Simulation summary

Compound & Space group & System & Functional & Remark & Result & expt. \\
\hline
Cu2CaSiTe4 & I-42m & - & DFT-HSE06 & - & calculated minimum direct band gap 2.236 eV; harmonic average of the effective mass of holes over crystal directions 0.486 m₀ & - \\
ordered Mg0.5Zn0.5S & P-4m2 & (001) in-plane biaxial strain of +1% & DFT-HSE06 & - & calculated minimum direct band gap 3.629 eV & - \\
Pd4Y3LaO10 & Pm & (001) in-plane biaxial strain of -2.4% & DFT-HSE06 & - & calculated minimum direct band gap 3.165 eV & - \\
ZnYAsS & R-3m & cell parameters taken from YZnPS & DFT (LDA) & - & calculated minimum direct band gap 0.830 eV & - \\
chalcopyrite copper indium sulfide & I-42d & (001)-plane biaxial strain: +3%, cell clamped out of plane & DFT-HSE06 & - & calculated minimum direct band gap 1.059 eV & unstrained CuInS2 (I-42d): band gap = 1.53 eV (bulk) \\
CdMgSSe & P3m1 & (0001) in-plane biaxial strain of -0.5% & DFT-HSE06 & - & calculated minimum direct band gap 2.384 eV & - \\
AlN (aluminum nitride) & Fm-3m & at p = 10 GPa & AM05 & - & calculated minimum direct band gap 6.135 eV & AlN (F-43m): smallest direct gap = 5.93 eV (film, spectroscopic ellipsometry) \\
rock salt magnesium oxide & - & - & GW (G0W0 from HSE06) & - & calculated minimum direct band gap 8.193 eV & band gap = 7.7 eV (direct, optical) \\
HfPtSi & F-43m & - & DFT-PBEsol & - & calculated minimum direct band gap 2.137 eV & - \\
Th2NAsO & P3m1 & - & LDA (VWN) & - & calculated minimum direct band gap 0.942 eV & - \\
Ga2Na2Se3Te & C2 & cell parameters taken from Ag2Ga2Se3Te & DFT-PBEsol & doubtful: this method may have relaxed the cell to another structure than the given one & calculated minimum direct band gap 1.720 eV & - \\
TlKF2 & R-3m & - & CAM-B3LYP & - & calculated minimum direct band gap 7.691 eV & - \\
GaCsTe2 & P-1 & - & WC & - & calculated minimum direct band gap 1.744 eV & - \\
calcite-type gallium borate & - & -1.6% uniaxial strain parallel to [0001] & HSE06@PBE & - & calculated minimum direct band gap 6.144 eV & - \\
GaSCl & P2_1/m & cell parameters taken from AlSCl & HSE06+D3 & - & calculated minimum direct band gap 4.414 eV & - \\
HfNa2K2Te4 & C222 & - & MS0 & - & calculated minimum direct band gap 2.267 eV & - \\
chalcopyrite zinc tin nitride & I-42d & (001) in-plane biaxial strain of -0.5% & DFT-HSE06 & - & calculated minimum direct band gap 1.228 eV; E_strained − E_unstrained 0.374 meV per atom; direction-averaged in-plane stress σip (positive for tension) -0.892 GPa & - \\
Sn3SeTe2 & P3m1 & - & HLE17 & - & calculated minimum direct band gap 0.389 eV & - \\
TaCa2NO3 & Cmcm & cell parameters taken from Sr2TaNO3 & GW (G0W0 from r2SCAN) & - & calculated minimum direct band gap 2.051 eV & - \\
ordered Mg0.75Zn0.25O & P4/nmm & (001) in-plane biaxial strain of -0.75% & DD-RSH-CAM & - & calculated minimum direct band gap 7.021 eV & - \\
Na3HCl2 & P-3m1 & - & DSH & - & calculated minimum direct band gap 7.416 eV & - \\
Cd5S2Te3 & R3m & - & HSEsol & - & calculated minimum direct band gap 0.778 eV & - \\
ZnSiN2 (zinc silicon nitride) & R3m & cell parameters taken from ZnGeN2 & vdW-DF-cx & - & calculated minimum direct band gap 0.267 eV & - \\
Be3MgS2Te2 & Amm2 & - & DFT-HSE06 & - & calculated minimum direct band gap 1.699 eV; harmonic average of the effective mass of holes over crystal directions 0.428 m₀ & - \\